Simulation summary

1. Kr (Im-3m): LDA (remark: doubtful: it includes the strain energy of another functional's geometry) energy relative to the fcc structure 5.13 meV/atom
2. C₃H₉In (P4₂/n), under 4.5 GPa pressure: r2SCAN+D3(BJ) lowest optical phonon at the zone centre (negative if imaginary) -145.1 cm⁻¹
3. MgCu2SiSSe3 (Cm), Cm order with 50% unlike pairs: HSE06 energy relative to the Cm order with 67% unlike pairs 18.23 meV/atom
4. W₂Co₃Ni₃ (R32), +0.75% equibiaxial strain in (0001): r²SCAN density of states within about 0.2 eV of the Fermi level 0.670 states/eV per atom, energy relative to the unstrained cell 1.744 meV/atom, mean in-plane stress, positive in tension 3.283 GPa
5. NbW₇ (P4/mmm), uniaxially strained by +3.6% along [110], zero transverse strain: PBEsol calculated band gap 0.00 eV
6. C₃H₆O (P2₁/c), under 3 GPa pressure: HSE06+D3(BJ) calculated band gap 5.22 eV
7. LuScGa₂O₆ (P3̄): MACE-MPA-0 (machine-learned potential) (remark: without LO-TO splitting) top optical phonon 663 cm⁻¹
8. CuNi5Sb2 (I4/mmm): rMS-RPBEl density of states within about 0.2 eV of the Fermi level 0.909 states/eV per atom
9. ZrPbTe₄ (Cmc2₁), under 1.5 GPa pressure: r2SCAN+rVV10 volume 31.3 Å³ per atom
10. RbCr₅S₈ (C2/m): r²SCAN volume 19.0 Å³ per atom [measured: volume 18.40 Å³/atom (diffraction)]
11. Rb₂SnSb₂ (Ibam): rVV10 (remark: doubtful: it includes the strain energy of another functional's geometry) energy of formation -0.35 eV per atom
12. La₄AgPdSn₈ (Cm): PBEsol energy of formation -0.71 eV per atom
13. Ir2NiCuAl4 (Amm2): HSE06 volume 13.0 Å³ per atom
14. V₂GaGe (P6₃/mmc): PBEsol volume 15.2 Å³ per atom
15. RaMgBiH (P3m1): PET-MAD-S 1.6 (machine-learned potential) bulk modulus 35 GPa
16. Ta₆PdPt (Pm3̄): LDA density of states within about 0.2 eV of the Fermi level 1.078 states/eV per atom
17. Ba₂Pt₂Pd₂P₃ (I4̄m2): HSE06 density of states within about 0.2 eV of the Fermi level 0.294 states/eV per atom
18. YAgTe₂ (C2/m): LAK hole mass (harmonic mean over directions) 0.344 m_e
19. Sc₂SiS (R3̄m): SevenNet-l3i5 (machine-learned potential) bulk modulus 92 GPa
20. CaS (P63/mmc): PBEsol mean electron mass 0.55 electron masses
21. BaZrPbO5 (C2/c), +1% biaxial strain in the (100) plane, other dimensions held: r²SCAN energy relative to the unstrained cell 1.971 meV/atom, mean in-plane stress, positive in tension 2.210 GPa
22. IrRh₇ (Fm3̄m): PBEsol bulk modulus 308 GPa
23. Bi₆S₂Se₂Te₅ (C2/m): rev-vdW-DF2 energy of formation -0.30 eV per atom
24. CrNbCN (P4/mmm): PBEsol volume 9.9 Å³ per atom